DFT results

Crystal	Symmetry	System	Theory	Remark	Result	experiment
orthorhombic Cs3H2F	Cmmm, No. 65	-	SOGGA11	-	calculated band gap 3.22 eV	-
orthorhombic CrBr2	Cmc21, No. 36	-	B1WC	not the ground state	largest spin moment on one atom 3.731 μB	-
tetragonal Cs2HAuCl6	I4/mmm, No. 139	-	DFT (PBEsol)	-	formation energy -1.16 eV/atom	-
cubic LaPd3B	Pm-3m, No. 221	-	HISS	-	volume 16.9 Å³/atom	volume 15.13 Å³/atom (diffraction)
ZnMoN2	P-3m1	-	r2SCAN meta-GGA	-	volume 10.1 Å³/atom	-
monoclinic C6H4BCl3N2Se	C2/m, No. 12	at 6 GPa	TASK	-	hole mass (harmonic mean over directions) 1.495 m_e	-
trigonal GaAl3B2N6	P3m1, No. 156	at 2.5 GPa	PET-OMat-S (machine-learned potential)	-	volume 9.2 Å³/atom	-
rhombohedral Sc2InS	R3m, No. 160	-	mBEEF	-	calculated band gap 0.00 eV	-